Simulation summary

crystal & space group & case & functional & result & experiment \\
\hline
ScVC₂ & R3̄m & - & PBE & lattice constant a 3.073 Å; c 15.44 Å; ρ_calc 4.732 g/cm^3; nearest-neighbor distance averaged over all atoms 2.152 Å; minimum nearest-neighbour distance 2.110 Å & - \\
ordered InSb₀.₅P₀.₅ & P3m1 & - & PBE & lattice constant a 4.439 Å; c 7.332 Å; ρ_calc 5.075 g/cm^3; nearest-neighbor distance averaged over all atoms 2.661 Å; mean interatomic distance between antimony and its 4 nearest neighbouring atoms 2.815 Å & - \\
Pb5SeTe4 & Fmmm & - & PBE & lattice constant a 6.443 Å; cell parameter along the b axis 6.533 Å; c 32.65 Å & - \\
K₄ZnP₂ & R3̄m & - & PBE & lattice constant a 5.657 Å; c 26.27 Å; ρ_calc 1.942 g/cm^3; nearest-neighbor distance averaged over all atoms 2.846 Å; minimum nearest-neighbour distance 2.224 Å & a = 5.664, c = 26.101 Å (diffraction) \\
ZrSn₃O₈ & Immm & point defect Si_Sn (site 2 of 2), 1 of 6 replaced & r²SCAN & lattice constant a 6.323 Å; cell parameter along the b axis 6.675 Å; c 6.708 Å; mean distance between the dopant and its 6 nearest neighbours 1.866 Å; relative change in volume per atom -4.595 % & - \\
ordered Sn₀.₁Si₀.₄Ge₀.₅ & Cm & - & PBEsol & lattice constant a 6.928 Å; cell parameter along the b axis 4.002 Å; c 16.56 Å & - \\
ordered SnS₁.₅Se₀.₅ & R3̄m & point defect Br_Se, 1 of 4 replaced & PBEsol & lattice constant a 7.502 Å; c 17.77 Å; mean distance between the dopant and its 3 nearest neighbours 2.875 Å; relative change in volume per atom 0.269 % & - \\
AgLiCl₂ & R3̄m & - & PBEsol & lattice constant a 3.720 Å; c 18.47 Å; ρ_calc 4.179 g/cm^3; nearest-neighbor distance averaged over all atoms 2.608 Å; minimum nearest-neighbour distance 2.571 Å & - \\
ordered YSc₀.₅In₀.₅N₂ & I4̄m2 & point defect Pb_In, 1 of 4 replaced & PBE & lattice constant a 4.799 Å; c 9.589 Å; mean distance between the dopant and its 6 nearest neighbours 2.478 Å; relative change in volume per atom 1.546 % & - \\
Pt4Si3Ge & Pm & under -3% of biaxial strain in the (001) plane (on the ordered crystal's own axes) & PBE & lattice constant a 5.538 Å; cell parameter along the b axis 3.539 Å; c 6.250 Å & - \\
ordered Mg₀.₅Zn₀.₅Se & P3m1 & point defect P_Se (site 2 of 6), 1 of 18 replaced & PBE & lattice constant a 4.124 Å; c 20.50 Å; mean distance between the dopant and its 4 nearest neighbours 2.519 Å; relative change in volume per atom -0.301 % & - \\
MnNiZn₂Te₄ & Pmm2 & point defect P_Te (next to 2 Mn and 2 Zn), 25% P doping, +2% biaxial strain in the (001) plane ({001} in the parent tetragonal cell) & PBE & lattice constant a 4.404 Å; cell parameter along the b axis 8.758 Å; c 5.285 Å; mean distance between the dopant and its 4 nearest neighbours 2.362 Å; relative change in volume per atom -11.19 % & - \\
ordered Hf₀.₅Ti₀.₅N & P4/mmm & - & PBE & lattice constant a 3.125 Å; c 4.409 Å; ρ_calc 9.812 g/cm^3; nearest-neighbor distance averaged over all atoms 2.204 Å; minimum nearest-neighbour distance 2.204 Å & - \\
Ge3N4 & P31c & S substituting for N (site 3 of 4), 1 in 16 & r²SCAN & lattice constant a 8.323 Å; c 6.025 Å; mean distance between the dopant and its 3 nearest neighbours 2.343 Å; relative change in volume per atom 2.918 % & - \\
chalcopyrite CdSiAs2 & I-42d & Al substituting for Cd, 1 in 8 & r²SCAN & lattice constant a 5.915 Å; c 10.88 Å; mean distance between the dopant and its 4 nearest neighbours 2.501 Å; relative change in volume per atom -0.796 % & - \\
rhombohedral BiFeO₃ & R3c & point defect Ti_Fe, 1 of 6 replaced & PBE & lattice constant a 5.645 Å; c 14.07 Å; mean distance between the dopant and its 6 nearest neighbours 2.013 Å; relative change in volume per atom 0.842 % & - \\
beta-Co & - & - & PBEsol & lattice constant a 3.462 Å & a = 3.54 Å \\
ordered CaTe₀.₇₅Se₀.₂₅ & Pm3̄m & point defect Sr_Ca (next to 2 Se and 4 Te), 1 of 16 replaced & PBEsol & lattice constant a 6.220 Å; mean distance between the dopant and its 6 nearest neighbours 3.172 Å; relative change in volume per atom 1.027 % & - \\
Nb₂Mo₄IrPt & Pm & - & r²SCAN & lattice constant a 5.040 Å; cell parameter along the b axis 5.026 Å; c 5.052 Å & - \\
rock-salt NaF & Fm-3m & - & PBEsol & lattice constant a 4.629 Å; ρ_calc 2.812 g/cm^3; nearest-neighbor distance averaged over all atoms 2.314 Å; mean interatomic distance between sodium and its 6 nearest neighbouring atoms 2.314 Å & a = 4.634 Å (303 K, diffraction), density = 2.8 g/cm³ (villiaumite) \\
ordered ScIn₀.₅Ga₀.₅O₃ & R3 & point defect Cd_Ga, 1 of 4 replaced & PBEsol & lattice constant a 5.327 Å; c 14.27 Å; mean distance between the dopant and its 6 nearest neighbours 2.242 Å; relative change in volume per atom 2.268 % & - \\
CaZrS₃ & Pnma & point defect As_S (next to 2 Zr), 1 of 24 replaced & PBEsol & lattice constant a 8.071 Å; cell parameter along the b axis 3.717 Å; c 13.94 Å; mean distance between the dopant and its 2 nearest neighbours 2.670 Å; relative change in volume per atom -0.070 % & - \\
TaNbO₅ & Pmn2₁ & - & PBE & lattice constant a 3.858 Å; cell parameter along the b axis 3.950 Å; c 13.06 Å; ρ_calc 5.902 g/cm^3; nearest-neighbor distance averaged over all atoms 1.885 Å; minimum nearest-neighbour distance 1.794 Å & - \\
ordered Hg₀.₂₅Mg₀.₇₅S₀.₅Se₀.₅ & P3m1 & point defect As_Se (next to 1 Hg and 3 Mg), x_As = 25% & r²SCAN & lattice constant a 4.116 Å; c 13.75 Å; mean distance between the dopant and its 4 nearest neighbours 2.617 Å; relative change in volume per atom -0.036 % & - \\